OsAl in Pm-3m
functional: PBEsol
lattice constant a: 2.995 Å
density: 13.43 g/cm³
mean distance to the nearest neighbour: 2.594 Å
mean distance from Os to its 8 nearest neighbours: 2.594 Å
measured: a = 3.001 Å, density = 13.288 g/cm³ (X-ray)